Within PBE+D3(BJ), rhombohedral CdSnGe2Te2 in R3m, #160 is found to have a volume of 30 Å³ per atom. orthorhombic Pt-Ag-Mg-Pb compound Pt4Ag4Mg3Pb in Pmm2, #25 was studied in MACE-MPA-0 (machine-learned potential), where its volume equals 19 Å³ per atom. Within PBEsol, orthorhombic Cd2SiO4 in Pbam, #55 is found to have a volume of 11 Å³ per atom. PdSeTe in Pca21 was studied in PET-OMAD-S (machine-learned potential), where its volume equals 21 Å³ per atom. Within LDA, MgAl in Pmma is found to have a volume of 18 Å³ per atom. Within PBEsol, rhombohedral magnesium zinc telluride (MgZnTe2) in R3m, #160 is found to have a volume of 31 Å³ per atom. Within PET-OMat-S (machine-learned potential), monoclinic platinum nickel silicide (PtNi3Si4) in Pm, #6 is found to have a volume of 13 Å³ per atom. Within PBEsol, BaZn2P2 in I4/mmm is found to have a volume of 21 Å³ per atom. In experiments on it, the volume is 21.37 Å³/atom (diffraction). Within r²SCAN, Ta3Fe in Fm-3m is found to have a volume of 16 Å³ per atom. Within r²SCAN+D3(BJ)-ATM, tetragonal barium zirconium titanium oxide (Ba2ZrTiO6) in P4/mmm, #123 is found to have a volume of 14 Å³ per atom. diamond-cubic Ge in Fd-3m was studied in SevenNet-l3i5 (machine-learned potential), where its volume equals 24 Å³ per atom. As measured, Ge (Fd-3m) has a volume of 22.64 Å³/atom (298 K, diffraction). monoclinic PdTa2S3Se3 in Cm, #8 was studied in PBE+D3(BJ), where its volume equals 20 Å³ per atom.